Simulation summary

- TlMgO6I (space group P312, no. 149), P = 4 GPa: r2SCAN+rVV10 computed direct gap Eg,dir 1.491 eV
- GaZn4Si (space group Pmmm, no. 47): r2SCAN meta-GGA electronic density of states near the Fermi level (within about 0.2 eV) 0.296 states/eV per atom, polarization-averaged intraband plasma energy 10.50 eV, bulk resistivity × MFP, directional mean 6.642 10⁻¹⁶ Ω m²
- ZrLu2Mg2 (space group I4/mmm, no. 139): DFT (PBEsol) formation energy from the elements -0.04 eV/atom
- K2WOCl5 (space group I4mm): DFT (PBEsol) volume per atom 24.8 Å³/atom
- CdSc2Mg (space group P4/mmm, no. 123): r2SCAN meta-GGA lowest zone-center optical phonon frequency (negative if imaginary) 76.63 cm^-1, ab-plane electron-phonon resistivity at 300 K 42.12 μΩ-cm, ρph(300 K) along c 23.48 μΩ-cm, electron-phonon mass enhancement parameter λ 0.485, electronic mean free path ℓ at 300 K 5.534 nm
- GaNb (space group Cmcm, no. 63): PET-OMat-S (machine-learned potential) lowest zone-center optical phonon frequency (negative if imaginary) 84.00 cm^-1
- Pd2Mo3V3 (space group R32, no. 155): PET-OMat-S (machine-learned potential) volume per atom 14.7 Å³/atom
- Ga3InMg2O8 (space group R-3m, no. 166): PET-OMAD-S (machine-learned potential) elastic stiffness c44 42.61 GPa, polycrystalline Poisson's ratio ν (Hill average) 0.345, polycrystalline longitudinal elastic wave velocity vl 6.592 km s⁻¹, speed of sound (shear waves, polycrystal) 3.210 km s⁻¹, Debye temperature from elastic wave velocities 482.1 K
- AlSc6N7 (space group I4/mmm, no. 139): r2SCAN meta-GGA formation energy from the elements -2.03 eV/atom
- Cd3HgS3Te (space group Pmm2): DFT (PBEsol) (remark: without LO-TO splitting) top zone-centre optical mode 268 cm^-1
- La2GaSi2Ge (space group P-6m2): HSEsol+SOC computed energy gap 0.00 eV
- CdLuCsBr6 (space group P312, no. 149): DFT (PBEsol) ε(0) 7.1
- Bi2Pb2STe4 (space group R3m, no. 160): r2SCAN+rVV10 lowest zone-center optical phonon frequency (negative if imaginary) 19.61 cm^-1
- Mg2Si2PSbAs2 (space group C2), -1.5% biaxial strain in the (001) plane: DD-RSH-CAM computed energy gap 1.54 eV
- Li2NaP (space group Fm-3m, no. 225): r2SCAN meta-GGA electron effective mass m* 0.32 m_0
- Sc2TeS (space group R3m, no. 160): HSE06 hybrid DFT volume per atom 20.8 Å³/atom
- GaAl3PAs3 (space group Pm): PET-OMAD-S (machine-learned potential) (remark: without LO-TO splitting) top zone-centre optical mode 405 cm^-1
- InCdPSe (space group R3m, no. 160), -4.5% strain applied along the [0001] axis: PBEsol on HSE06 bands+SOC directionally averaged electron mobility at 300 K 1847 cm²/Vs, electron mobility along the stress direction at 300 K 1519 cm²/Vs, average electron mobility perpendicular to the stress at 300 K 2010 cm²/Vs, isotropically averaged hole mobility (T = 300 K) 145.7 cm²/Vs, hole mobility along the stress direction at 300 K 314.3 cm²/Vs, average hole mobility perpendicular to the stress at 300 K 61.42 cm²/Vs
- Ba3O2Te (space group P-3m1, no. 164): MACE-MPA-0 (machine-learned potential) elastic stiffness c44 26.84 GPa, polycrystalline Poisson's ratio ν (Hill average) 0.319, polycrystalline longitudinal elastic wave velocity vl 3.494 km s⁻¹, speed of sound (shear waves, polycrystal) 1.803 km s⁻¹, Debye temperature from elastic wave velocities 198.1 K
- Pd3Mg2Sb (space group P-3m1, no. 164): LDA (VWN) electronic density of states near the Fermi level (within about 0.2 eV) 0.373 states/eV per atom
- Sc2SrO4 (space group Cmcm, no. 63): r2SCAN meta-GGA formation energy from the elements -3.63 eV/atom
- Pb4GeSn3 (space group Cmm2, no. 35), +2.4% strain applied along the [001] axis: PET-MAD-S 1.6 (machine-learned potential) E_strained − E_unstrained 1.916 meV/atom, uniaxial stress (+ tensile, − compressive) 0.721 GPa
- Li2O (space group P42/mnm, no. 136), +1% (001) biaxial strain: DFT-LDA volume per atom 9.2 Å³/atom [expt.: unstrained Li2O (Fm-3m): volume 8.26 Å³/atom (diffraction)]
- Al3GaBP5 (space group R3m, no. 160), -1% (0001) biaxial strain: r2SCAN meta-GGA E_strained − E_unstrained 2.449 meV/atom, average of the two in-plane principal stresses (tension taken as positive) -2.123 GPa
- AgTiMg4 (space group P4/mmm, no. 123): AM05+SOC volume per atom 19.5 Å³/atom
- Ca2BiNbO6 (space group R-3): r2SCAN meta-GGA volume per atom 14.1 Å³/atom
- CdZn3Ca2Se2Te4 (space group C2, no. 5): vdW-DF2 (remark: doubtful) mh* (harmonic average over directions) 1.344 m_0
- Ca4N2HI (space group R-3m, no. 166): HSE12 computed energy gap 3.35 eV
- HgCdSTe (space group Cm, no. 8), +3.6% shear deformation between [010] and [001]: Stillinger-Weber (force field) lowest zone-center optical phonon frequency (negative if imaginary) 49.09 cm^-1
- CdI2-type SiS2 (space group P-3m1, no. 164): r2SCAN+rVV10 volume per atom 18.2 Å³/atom [expt.: SiS2 (I-42d): volume 21.34 Å³/atom (diffraction)]
- InSc3N4 (space group I4/mmm, no. 139), P = 1.5 GPa: HSE06 hybrid DFT computed direct gap Eg,dir 1.796 eV
- Pt3Sc2Ca (space group P4/mmm, no. 123): r2SCAN meta-GGA unit-cell edge length a 3.316 Å, c lattice constant 10.28 Å, density 10.50 g/cc, mean distance to the closest neighbouring atom 2.832 Å